Calculated properties

Cu₂In₅ (space group I4/mmm), at a pressure of 6 GPa; PBE; volume: 19.9 Å³/atom
Al4Se3S (space group P3m1); PBE+D3(BJ); volume: 23.7 Å³/atom
VNbSiN (space group R3m), at 6 GPa; PET-OMat-S (machine-learned potential); volume: 12.4 Å³/atom
Si₃C (space group P3m1), at a pressure of 1.5 GPa; GFN1-xTB (tight binding); volume: 16.1 Å³/atom
LaNiGa₂ (space group Cmmm), at a pressure of 6 GPa; PET-OMAD-S (machine-learned potential); volume: 18.0 Å³/atom
BaPbSn2O6 (space group P4/mmm), +1% uniaxial strain along [001]; r²SCAN; volume: 13.9 Å³/atom
Pt3NiSi4 (space group Pm); PBE; volume: 14.6 Å³/atom
LaPbAlTiO₆ (space group P4/nmm); PBEsol; volume: 11.4 Å³/atom
L12 LaPd3 (space group Pm-3m); PBE; volume: 18.9 Å³/atom; vs measured: volume 18.89 Å³/atom (diffraction)
Zr₂Ta₃C₅ (space group C2/m), ε_biax = +2.25% in the (001) plane; MACE-MPA-0 (machine-learned potential); volume: 12.2 Å³/atom
GeSi₂ (space group C2/m), under uniaxial strain of -3% in the [100] direction; Tersoff (force field); volume: 20.5 Å³/atom
CaCdCr₄O₈ (space group Pmmn); PBE+U; volume: 12.2 Å³/atom
ordered MoS₁.₅Se₀.₅ (space group P3m1); vdW-DF-cx; volume: 18.3 Å³/atom
cubic calcium titanium oxide; PET-OMAD-S (machine-learned potential); volume: 11.3 Å³/atom; vs measured: CaTiO3 (Pnma): volume 11.18 Å³/atom (diffraction)
MnCdC₂O₆ (space group R3̄); PET-OMat-S (machine-learned potential); volume: 11.4 Å³/atom
carbon (C) (space group R3̄m), input structure: variant 1 in space group R3̄m; rev-vdW-DF2; volume: 9.0 Å³/atom; vs measured: C (Fd-3m): volume 5.67 Å³/atom (293 K, diffraction)
Ge₂ZrTiO₆ (space group P4mm); LDA; volume: 12.5 Å³/atom
InB2N3 (space group P3m1); PBEsol; volume: 8.7 Å³/atom
alpha-zirconium (space group P6₃/mmc), ε_biax = -1.2% in the (0001) plane; r²SCAN; volume: 23.2 Å³/atom; vs measured: unstrained Zr (P63/mmc): volume 23.28 Å³/atom (diffraction)
TiHfCN (space group R3̄m), under uniaxial strain of -2% in the [112̄0] direction; PET-OMAD-S (machine-learned potential); volume: 10.6 Å³/atom
Bi₂Sb₂S₃Te₃ (space group R3m); PBE+D3(BJ); volume: 28.2 Å³/atom
Cr₁₀BGe₆ (space group P3̄1m); PBE; volume: 12.6 Å³/atom
GeSi3 (space group R3m), at 1.5 GPa; SCAN; volume: 20.3 Å³/atom
Ga₃PBiSb (space group Imm2); PBE; volume: 27.8 Å³/atom